DFT results

| crystal | symmetry | case | theory | remark | result | observed |
|---|---|---|---|---|---|---|
| AlCuSeTe | Cc, #9 | (010) surface plane, 16.3 Å thin film | HISS | doubtful: it includes the strain energy of another functional's geometry | surface formation energy 0.43 J/m² | - |
| Pd<sub>3</sub>Ti<sub>2</sub> | Cmcm, #63 | - | MEAM (force field) | - | average volume per atom 15.3 Å^3/atom | volume 15.33 Å³/atom (diffraction) |
| ordered Mg<sub>0.5</sub>Cd<sub>0.5</sub>Te | Cm, #8 | (010) surface plane, 4.6 Å thin film | hybrid DFT (HSE06) | - | valence band maximum below the vacuum level 6.19 eV | - |
| Ca<sub>3</sub>InMg | Cmcm, #63 | - | PET-OMAD-S (machine-learned potential) | - | E<sub>f</sub> -0.27 eV per atom | - |
| Sr3PdGa3 | P-1 | neutral Ga vacancy (next to 2 Ga), 28-atom cell, from the pure elements | DFT (r2SCAN) | - | energy of formation 1.13 eV | - |
| CuIn2Sn2 | C2/c | neutral Cu vacancy, 30-atom cell | hybrid DFT (HSE06) | - | density of electronic states g(E) within roughly 0.4 eV on either side of the Fermi level 0.380 states/eV per atom | - |
| Mg3Nb6O11 | P-3m1 | As substituting for Mg (4-fold site), 1 in 6 | DFT (PBEsol) | - | calculated occupied-unoccupied gap 0.000 eV | - |
| B<sub>2</sub>TiW | Amm2, #38 | (110) surface plane, 4.4 Å thin film | hybrid DFT (HSE06) | - | density of electronic states g(E) within roughly 0.2 eV on either side of the Fermi level 0.318 states/eV per atom | - |
| ordered Hg<sub>0.75</sub>Zn<sub>0.25</sub>Se | I-42m, #121 | neutral V<sub>Se</sub> defect, supercell of 32 atoms | HISS | - | calculated widest gap in the density of states around E<sub>F</sub> 1.299 eV; calculated occupied-unoccupied gap 1.299 eV | - |
| Hf2Nb2VC5 | R3m | Ti substituting for V, 1 in 4 | DFT (PBEsol) | - | energy of substitution -1.07 eV | - |
| LaMn<sub>2</sub>NSi | Cmcm, #63 | Fe<sub>Mn</sub> defect, on 1 of 12 sublattice sites | HSE03 | not the ground state | total spin moment per cell 37.65 μB; largest on-site spin moment 3.110 μB | - |
| Ca<sub>2</sub>Cl<sub>2</sub>Te | P-3m1, #164 | - | vdW-DF3-opt2 | - | calculated minimum vertical band gap 3.074 eV | - |
| GaIn<sub>8</sub>Pt<sub>3</sub> | Pm-3m, #221 | - | MACE-MPA-0 (machine-learned potential) | - | bulk modulus K 67 GPa | - |
| Ag<sub>5</sub>Ba<sub>2</sub>Mg<sub>5</sub> | Pmmm, #47 | - | SevenNet-0 (machine-learned potential) | - | E<sub>f</sub> -0.24 eV per atom | - |
| Ga3Bi | P63/mmc | (10-10) surface, 17.1 Å film | DFT (PBEsol) | doubtful | surface formation energy 0.41 J/m² | - |
| CaCuAu3Al8 | C2/m | - | MACE-MPA-0 (machine-learned potential) | - | bulk modulus K 100 GPa | - |
| Au<sub>2</sub>CuSc<sub>3</sub> | P4/mmm, #123 | (110) surface plane, 11.7 Å thin film | r²SCAN+rVV10+SOC | - | density of electronic states g(E) within roughly 0.2 eV on either side of the Fermi level 0.705 states/eV per atom | - |
| CoGeTi | P6<sub>3</sub>mc, #186 | (10-10) surface plane, 13.7 Å thin film | DFT (r2SCAN) | - | vacuum work function 4.74 eV | - |
| HfS<sub>6</sub>SnTi | Cm, #8 | two-dimensional (2D) nanosheet, 2 monolayers | r²SCAN+D3(BJ) | doubtful | CBM depth below vacuum 5.80 eV | - |
| In6Ga2As4SbP3 | Fmm2 | - | DFT (r2SCAN) | - | hole effective mass m<sub>h</sub>* harmonically averaged over directions 0.087 m_e; mixing enthalpy with respect to Pmm2 In<sub>3</sub>GaAs<sub>2</sub>Sb<sub>2</sub> and Pmm2 In<sub>3</sub>GaAs<sub>2</sub>P<sub>2</sub> 5.103 meV atom⁻¹ | - |
| As<sub>2</sub>CsKZn<sub>2</sub> | P-3m1, #164 | (11-20) surface plane, 4.2 Å thin film | DFT (r2SCAN) | - | valence band maximum below the vacuum level 3.18 eV | - |
| Sr2Mg2AgAu3Zn2 | C2 | - | DFT (PBEsol) | - | average volume per atom 21.8 Å^3/atom | - |
| Ti6Ta2Mo | P-3 | (0001) surface, 8.4 Å film | PET-OMat-S (machine-learned potential) | - | surface formation energy 1.96 J/m² | - |
| FeMgO<sub>5</sub>P | P1, #1 | neutral H<sub>i</sub> defect, relative to the pure elements, supercell of 32 atoms | SCAN | doubtful: it includes the strain energy of another functional's geometry | energy of formation -0.31 eV | - |
| AuPt<sub>6</sub>W | P4/mmm, #123 | neutral Pt<sub>W</sub> defect, relative to the pure elements, supercell of 32 atoms | DFT (r2SCAN) | - | energy of formation 1.24 eV | - |
| La2Co4Ge3As | P4mm | neutral As interstitial, 30-atom cell, from the pure elements | DFT-LDA | doubtful: it includes the strain energy of another functional's geometry | energy of formation 1.91 eV | - |
| As<sub>3</sub>GePd<sub>4</sub>Sr<sub>2</sub> | P-4m2, #115 | - | hybrid DFT (HSE06) | - | density of electronic states g(E) within roughly 0.4 eV on either side of the Fermi level 0.412 states/eV per atom | - |
| Sb<sub>2</sub>Te<sub>3</sub> | - | two-dimensional (2D) nanosheet | DFT (PBEsol) | - | valence band maximum below the vacuum level 4.96 eV | - |
| tetragonal BaCu<sub>2</sub>S<sub>2</sub> | - | La<sub>Ba</sub> defect, on 1 of 5 sublattice sites | DFT (PBEsol) | doubtful | total spin moment per cell 0.406 μB; largest on-site spin moment 0.096 μB | - |
| NaO<sub>6</sub>RuSr<sub>2</sub> | P2<sub>1</sub>/c, #14 | neutral V<sub>Ru</sub> defect, relative to the pure elements, supercell of 40 atoms | DFT (r2SCAN) | - | energy of formation 11.52 eV | - |
| GaGeNi<sub>2</sub>O<sub>6</sub> | R3, #146 | In<sub>Ga</sub> defect, on 1 of 4 sublattice sites | DFT (r2SCAN) | - | energy of substitution 0.93 eV | - |
| ecandrewsite (O<sub>3</sub>TiZn) | - | Mg<sub>Ti</sub> defect, on 1 of 8 sublattice sites | DFT (r2SCAN) | - | total spin moment per cell 2 μB; largest on-site spin moment 0.217 μB | - |